At the r2SCAN+rVV10 level, CH8N3O4PS (space group C2/c, #15) shows a minimum H–O interatomic distance of 1.00 Å, a minimum H–N interatomic distance of 1.01 Å, a minimum C–N interatomic distance of 1.33 Å, a minimum P–O interatomic distance of 1.51 Å and a minimum C–S interatomic distance of 1.70 Å. At the r²SCAN level, AgLa2Ni2 (space group P4/mbm, #127) shows a per-atom electron population of the occupied Ag(4d) states of 9.8 and an occupied Ag 4d band centre relative to EF of -4.90 eV. According to r²SCAN, N3TaZn2 (space group Cmc21, #36) has a pressure coefficient of the band gap dE_g/dP of -10.1 meV/GPa, a calculated volume deformation potential of the band gap aV of 1.59 eV, a calculated volume deformation potential of the minimum direct band gap of 1.56 eV and a bulk modulus under hydrostatic loading of 157 GPa. In experiments on Ni17S18 (P3121), the volume is 13.97 Å³/atom (diffraction). At the r²SCAN level, Ni17S18 (space group R-3m, #166) shows an atomic volume of 14.2 Å3/atom. At the r²SCAN level, B2K3Nb3O12 (space group P-62m, #189) shows an in-plane (ab) electron effective mass of 0.92 m_0 and a conduction-band effective mass along c of 0.39 m_0. According to r²SCAN, Ga6NTi10 (space group P-31m, #162) has a minimum Ti–N interatomic distance of 2.14 Å, a minimum Ti–Ga interatomic distance of 2.63 Å and a dNN(Ti–Ti) of 2.64 Å. According to HSE06, HfMg2O6V (space group P1, #1) has a calculated Eg of 2.91 eV. At the r²SCAN level, Y3Mg3NiPt2 (space group P-62m) shows an average Bader volume of Y of 16.5 Å³, an average Bader volume of Mg of 7.7 Å³, an average Bader volume of Ni of 39.4 Å³ and an average Bader volume of Pt of 37.8 Å³. At the r2SCAN shifted to the HSE06 gap level, F12Hf3K2O (space group R-3m, #166) shows a refractive index in the long-wavelength limit of 1.56, an ion-clamped dielectric constant of 2.43, a refractive index at 589 nm of 1.57, a Δn(λ → ∞) of 0.008, a birefringence (λ = 589 nm) of 0.008 and an Abbe number (νd) of 86. According to r²SCAN, CmFePO (space group P4/nmm) has a shortest Cm–O bond length of 2.30 Å and a minimum Fe–P interatomic distance of 2.31 Å. According to r2SCAN+U, Na2CoU2(C2O4)6·4H2O (space group P-1, #2) has a C11 of 110 GPa, a C12 of 17.7 GPa, a C13 of 22.2 GPa, a C22 of 91.1 GPa, a C23 of 26.9 GPa and a C33 of 68.5 GPa. At the r²SCAN level, PdRh4V5 (space group P4/mmm, #123) shows an average Bader volume of V of 10.1 Å³, an average Bader volume of Rh of 17.0 Å³ and an average Bader volume of Pd of 17.6 Å³. According to r²SCAN, AuIn4Na2Pd (space group Amm2, #38) has a per-atom electron population of the occupied Pd(4d) states of 9.4, an occupied Pd 4d band centre relative to EF of -3.01 eV, a per-atom electron population of the occupied Au(5d) states of 9.6, an occupied Au 5d band centre relative to EF of -4.96 eV, a per-atom electron population of the occupied In(5s) states of 1.2 and an occupied In 5s band centre relative to EF of -5.55 eV. According to r²SCAN, F3O4PSn3 (space group R3, #146) has a C11 of 32.3 GPa, a C12 of 6.4 GPa, a C13 of 7.3 GPa, a C33 of 62.1 GPa, a C44 of 15.1 GPa and a C14 of 5.0 GPa. At the r²SCAN level, Pt7InGe2 (space group I4/mmm) shows an unscreened free-carrier plasma energy ħω_p of 4.41 eV, a minimum principal-axis bare plasma energy ħω_p,min of 4.16 eV, a lowest plasmon frequency of 18.76 eV, a quasi-static Q_LSPR (−ε1/ε2) at 633 nm of 0.20, a solar-weighted absorptance of an optically thick sample of 38 % and a daylight transmittance of a 10 nm film of 20 %. At the r²SCAN level, Ag5AuMg4 (space group C2/m, #12) shows a calculated Eg of 0.00 eV.